DFT results

| Compound | Symmetry | Case | Theory | Remark | Result | expt. |
|---|---|---|---|---|---|---|
| WAs$_{2}$ | C2/m | bromine-on-arsenic substitution (6-fold site), with 12.5% bromine | HSE03 | - | density of states within about 0.4 eV of the Fermi level 0.328 states/eV per atom | - |
| UAsS | #129 | - | DFT-r2SCAN | - | density of states within about 0.2 eV of the Fermi level 0.821 states/eV per atom; spin polarisation near the Fermi level 69.95 %; largest spin moment on one atom 2.381 μB | ordered moment = 1.24 μB (for U, by neutron scattering) |
| ThTa2O7 | #12 | F_O center (site 1 of 7), 1/28 substitution | DFT-r2SCAN | - | lattice constant a 15.48 Å; lattice constant b 3.914 Å; lattice constant c 8.366 Å; mean distance from the doped site to its 2 nearest neighbours 2.053 Å; change in volume per atom 0.883 % | - |
| LaCN2F | #63 | As_N center, 1/20 substitution | DFT-PBEsol | doubtful: two programs disagree under PBEsol | substitution energy 3.99 eV | - |
| Sr3HfNb2O9 | #123 | neutral V_Nb center, 30-site supercell, all Δμ = 0 relative to the elemental phases | rMS-RPBEl | doubtful: it includes the strain energy of another functional's geometry | defect formation energy 5.03 eV | - |
| Ca4TiN4 | P-1 | - | HLE17 | - | theoretical widest gap near the Fermi level 2.390 eV; theoretical gap between filled and empty levels 2.390 eV | - |
| Mg2Nb2O7 | P-1 | neutral Mg-on-Nb antisite (6-fold site), 44-atom cell | DFT-PBEsol | - | net spin moment of the cell 3 μB; largest spin moment on one atom 1.083 μB | - |
| YScRhPt(110) slab | #99 | d_slab = 7.0 Å | PET-OMAD-S (machine-learned potential) | - | surface energy 1.26 J/m² | - |
| chalcopyrite silver selenogallate | - | - | SOGGA | - | volume 24.0 Å³ per atom | volume = 24.42 Å³/atom (diffraction) |
| TaCo2 | #227 | Re_Ta center, 1/8 substitution | DFT-PBEsol | - | substitution energy 0.59 eV | - |
| Ir7Ga | #225 | Al_Ga center, 1/4 substitution | PET-MAD-S 1.6 (machine-learned potential) | - | substitution energy -1.09 eV | - |
| HfTa2Pt2S10 | #2 | neutral Hf_i center, periodic cell with 30 atoms | vdW-DF2 | - | density of states within about 0.4 eV of the Fermi level 0.294 states/eV per atom | - |
| W3ReS7Se | #156 | Te_S center (site 7 of 7), 1/21 substitution | HSE06+D3(BJ) | - | substitution energy 1.56 eV | - |
| Sr3PbTe4 | P4/mmm | (110) surface, 6.6 Å film | DFT-HSE06 | - | theoretical smallest direct gap 2.395 eV | - |
| InAl3PAs3 | Pmm2 | Mg substituting for In, 1 in 4 | MACE-MPA-0 (machine-learned potential) | - | substitution energy -0.37 eV | - |
| ScHf3Al8 | #156 | Si_Al center (site 3 of 4), 1/24 substitution | DFT-r2SCAN | - | substitution energy 0.16 eV | - |
| Hf2Zr2S7Se | #156 | P_S center (site 1 of 7), 1/28 substitution | r²SCAN+D3(BJ) | - | lattice constant a 3.669 Å; lattice constant c 23.43 Å; mean distance from the doped site to its 3 nearest neighbours 2.594 Å; change in volume per atom -0.567 % | - |
| Ga3Al4As7 | #119 | Hg_Ga center (site 1 of 2), 1/6 substitution | DFT (LDA) | - | theoretical widest gap near the Fermi level 0.697 eV; theoretical gap between filled and empty levels 0.000 eV | - |
| TlBC4N4 (thallium tetracyanoborate) | #15 | Ge_C center, 1/16 substitution | GAM | doubtful: it includes the strain energy of another functional's geometry | substitution energy 2.41 eV | - |
| Hf2TaS5Te | Cm | - | r²SCAN+D3(BJ)+SOC | - | density of states within about 0.2 eV of the Fermi level 0.325 states/eV per atom | - |
| BaRuCoO5 | #15 | - | DFT-PBEsol | doubtful | net moment 0.22 μB per atom | - |
| Pd6AuIn8(10-11) slab | #148 | d_slab = 12.5 Å | r²SCAN+SOC | - | density of states within about 0.2 eV of the Fermi level 0.453 states/eV per atom | - |
| Ti4MoNi(110) slab | #123 | d_slab = 8.7 Å | SevenNet-0 (machine-learned potential) | - | surface energy 2.03 J/m² | - |
| Rh2ZnB | #11 | neutral V_B center, periodic cell with 32 atoms | r²SCAN+SOC | - | density of states within about 0.4 eV of the Fermi level 0.447 states/eV per atom | - |
| TaIr | Pmma | (001) surface, 14.4 Å film | DFT-HSE06 | doubtful: it includes the strain energy of another functional's geometry | surface energy 2.61 J/m² | - |
| Cu7Al(11-20) slab | #166 | d_slab = 6.4 Å | DFT-PBEsol | - | density of states within about 0.2 eV of the Fermi level 0.304 states/eV per atom | - |
| BaCuBiAs(100) slab | #129 | d_slab = 8.7 Å | DFT (LDA) | - | work function 3.88 eV | - |
| Mg5BeNiO8 | Immm | - | DFT-PBEsol | - | bulk modulus 151 GPa | - |
| Ti2SnO6(10-11) slab | #162 | d_slab = 12.4 Å | optPBE-vdW | - | electron affinity 5.12 eV | - |
| Mo4Cr9 | #166 | - | optB88-vdW | - | density of states within about 0.4 eV of the Fermi level 1.231 states/eV per atom | - |
| Ti2CoPd | #65 | - | DFT-PBEsol | - | bulk modulus 182 GPa | - |
| Ba3Cr2O8 (barium chromate(V)) | #166 | - | DFT-PBEsol | - | spin polarisation near the Fermi level 97.96 %; largest spin moment on one atom 0.756 μB | - |